Simulation summary

orthorhombic antiperovskite OSiSr₃ was studied in r²SCAN, where its computed band gap equals 0.55 eV. Measurements on it find a band gap of 0.84 eV (powder, diffuse reflectance).